Computed values

wurtzite lithium chloride by r²SCAN+D4 -> volume 20.2 Å³ per atom [measured: LiCl (Fm-3m): volume 17.00 Å³/atom (diffraction)]
TiNiSi₂ [No. 123], (110)-plane biaxial strain: +0.75% by PET-OMAD-S (machine-learned potential) -> volume 12.5 Å³ per atom
Ga₅P₂As₂Sb [No. 44] by PBEsol -> volume 22.7 Å³ per atom
zinc-blende MgSe [F-43m] by PBE -> volume 26.9 Å³ per atom
ε-iron monosilicide, (001)-plane biaxial strain: +1.6% by PBEsol -> volume 10.9 Å³ per atom
silicon(IV) oxide (SiO₂) [No. 70] by PBE -> volume 14.1 Å³ per atom [measured: SiO2 (P3221): volume 12.55 Å³/atom (diffraction)]
AlB₅N₄P₂ [No. 156], at 0.5 GPa by rev-vdW-DF2 (remark: doubtful: the cell's symmetry or starting geometry may have kept it from a lower structure) -> volume 10.9 Å³ per atom
zinc-blende GaN [F-43m], -2.4% biaxial strain in the (110) plane by PBEsol -> volume 11.0 Å³ per atom [measured: unstrained GaN (P63mc): volume 11.52 Å³/atom (diffraction)]
NaLuO2 [I41/amd] by MACE-MPA-0 (machine-learned potential) -> volume 13.0 Å³ per atom
Sn₂SSe [No. 123] by PW91 -> volume 27.1 Å³ per atom
Zr2GeSiO8 [I-4] by rigid-ion Morse (force field) -> volume 10.2 Å³ per atom
rock-salt SnSb [Fm-3m] by LDA -> volume 27.6 Å³ per atom [measured: volume 28.79 Å³/atom (diffraction)]
copper diselenide (CuSe₂) [No. 58], (001)-plane biaxial strain: -0.8% by PET-MAD-S 1.6 (machine-learned potential) -> volume 19.4 Å³ per atom [measured: unstrained CuSe2 (Pnnm): volume 19.43 Å³/atom (diffraction)]
Cd₄ZnHgTe₆ [No. 6], +0.75% [010] uniaxial strain by PBEsol -> volume 33.4 Å³ per atom
Sc₂GaAl₂N₅ [No. 160] by PBEsol -> volume 12.1 Å³ per atom
W₃MoSe₈ [No. 25], (010)-plane biaxial strain: -0.75% by GFN1-xTB (tight binding) -> volume 18.8 Å³ per atom
V2HfCN2 [P3m1] by PBEsol -> volume 9.6 Å³ per atom
MoReSTe₃ [No. 156], at 2 GPa by r²SCAN+D3(BJ) -> volume 22.0 Å³ per atom
MoSn₂ [No. 180], (0001)-plane biaxial strain: +1.6% by PBE -> volume 20.3 Å³ per atom
AlB2-type ThAl₂, -1.2% [0001] uniaxial strain by MACE-MPA-0 (machine-learned potential) -> volume 23.1 Å³ per atom [measured: unstrained ThAl2 (P6/mmm): volume 23.13 Å³/atom (diffraction)]
L12 FeNi₃, (001)-plane biaxial strain: -1% by PBEsol -> volume 10.5 Å³ per atom [measured: unstrained FeNi3 (Pm-3m): volume 11.14 Å³/atom (diffraction)]
SrMgH₄ [No. 36], at 2 GPa by PET-OMat-S (machine-learned potential) -> volume 11.9 Å³ per atom
LaPt₂B [No. 180], (0001)-plane biaxial strain: +4.5% by PET-OMAD-S (machine-learned potential) -> volume 17.7 Å³ per atom [measured: unstrained LaPt2B (P6222): volume 17.38 Å³/atom (diffraction)]
Nb₂V₂CN₃ [No. 44] by r2SCAN -> volume 9.9 Å³ per atom